{"compound": "CeIrCoO6", "space_group": "P312", "method": "PBEsol+SOC", "remark": "doubtful", "magnetic moment [μ_B/atom]": 0.10}
{"compound": "CoMn2Sn", "space_group": "F-43m, cubic", "system": "uniaxial strain ∥ [111]: +2.4%", "method": "DFT-HSE06", "magnetic moment [μ_B/atom]": 2.29, "lab value": "unstrained CoMn2Sn (F-43m): saturation moment per atom 0.745 μB (polycrystal, 5 K, SQUID)"}
{"compound": "Ba2Er2O5", "space_group": "C2/m, monoclinic", "system": "(010) in-plane biaxial strain of +2.25%, no out-of-plane cell relaxation", "method": "DFT-HSE06", "magnetic moment [μ_B/atom]": 0.67}
{"compound": "BaVNiP2", "space_group": "I-4m2", "system": "+1.6% biaxial strain in the (110) plane", "method": "PBEsol+SOC", "magnetic moment [μ_B/atom]": 0.19}
{"compound": "CoO", "space_group": "R3m, rhombohedral", "method": "PBEsol+SOC", "magnetic moment [μ_B/atom]": 0.00}
{"compound": "AlCoIrTa", "space_group": "Pmmm, orthorhombic", "method": "WC", "magnetic moment [μ_B/atom]": 0.13}
{"compound": "Co2NiAl", "space_group": "P4/mmm", "system": "-3% uniaxial strain along [110], other dimensions held", "method": "r2SCAN+rVV10", "magnetic moment [μ_B/atom]": 0.77}
{"compound": "CoGeMn2", "space_group": "F-43m, cubic", "system": "+1.5% [001] uniaxial strain, lateral dimensions fixed", "method": "DFT-r2SCAN", "magnetic moment [μ_B/atom]": 2.24, "lab value": "unstrained CoGeMn2 (F-43m): saturation moment per atom 0.7475 μB (polycrystal, 5 K, SQUID)"}
{"compound": "AgFeSb", "space_group": "P4/nmm, tetragonal", "method": "HISS", "magnetic moment [μ_B/atom]": 0.97}
{"compound": "Fe5Ga", "space_group": "Cmmm, orthorhombic", "system": "+1.6% (001) biaxial strain", "method": "r2SCAN+rVV10", "magnetic moment [μ_B/atom]": 2.19}
{"compound": "Fe2GaB2", "space_group": "P2/m", "method": "DFT-PBEsol", "remark": "doubtful: it relaxed to a cell whose proportions differ from the given one's by over 8%", "magnetic moment [μ_B/atom]": 0.49}
{"compound": "K2MnCl4Br2", "space_group": "I4/mmm", "method": "EV93", "magnetic moment [μ_B/atom]": 0.33}
{"compound": "CuNi2Zn", "space_group": "C2/m, monoclinic", "method": "AM05", "magnetic moment [μ_B/atom]": 0.00}
{"compound": "AlCoMnRu", "space_group": "F-43m, cubic", "method": "mBEEF", "magnetic moment [μ_B/atom]": 0.76}
{"compound": "1T-CrSe2", "method": "DFT-r2SCAN", "magnetic moment [μ_B/atom]": 0.77}
{"compound": "F6TiY", "space_group": "Fm-3m, cubic", "method": "DFT-r2SCAN", "magnetic moment [μ_B/atom]": 0.12}